Task: estimate the MACE-MPA-0 (machine-learned potential) result for SrPb2Se3 (C2/m).
Answer: volume 30.7 Å3/atom

Q: What does HISS give for TiZr4In (P2/m)?
A: The volume is 22.1 Å3/atom.

Task: estimate the PET-OMat-S (machine-learned potential) result for FeCo2B4 (Immm).
Answer: volume 7.6 Å3/atom

Q: What does SevenNet-0 (machine-learned potential) give for Sc2Co3Ge (P63/mmc)?
A: The volume is 14.2 Å3/atom.

Q: What does PET-OMat-S (machine-learned potential) give for Cu3AgCd2Sn2Se8 (C2)?
A: The volume is 26.2 Å3/atom.

Q: What does SOGGA give for SrRu2Ge2 (I4/mmm)?
A: The volume is 18.5 Å3/atom.

Q: What does SevenNet-0 (machine-learned potential) give for Hf2ZrTiGe4O16 (Pmm2)?
A: The volume is 11.1 Å3/atom.

Task: estimate the r2SCAN+D3(BJ) result for PdCuZnAl (P4mm).
Answer: volume 13.1 Å3/atom

Task: estimate the EAM (force field) result for Pd3Cu2 (P4/mmm).
Answer: volume 13.7 Å3/atom

Task: estimate the PBEsol result for Sc4C2SbAs (Amm2).
Answer: volume 16.7 Å3/atom

Task: estimate the PET-OMAD-S (machine-learned potential) result for ScGeSb (P4/nmm).
Answer: volume 20.8 Å3/atom

Q: What does PET-OMat-S (machine-learned potential) give for Sc2Mn3Al (R-3m)?
A: The volume is 14.8 Å3/atom.

Q: What does PET-OMat-S (machine-learned potential) give for Ga13CN (R3m)?
A: The volume is 20.3 Å3/atom.

Measurements on ZnGeAs2 (I-42d) find a volume of 22.40 Å³/atom (diffraction).
Q: What does r2SCAN give for chalcopyrite zinc germanium diarsenide?
A: The volume is 22.5 Å3/atom.

Task: estimate the SOGGA result for Ni2Pd2Au3In2 (Cm).
Answer: volume 15.4 Å3/atom

Task: estimate the SevenNet-l3i5+D3(BJ) (machine-learned potential) result for CsRbPdSe2 (C2/m).
Answer: volume 30.7 Å3/atom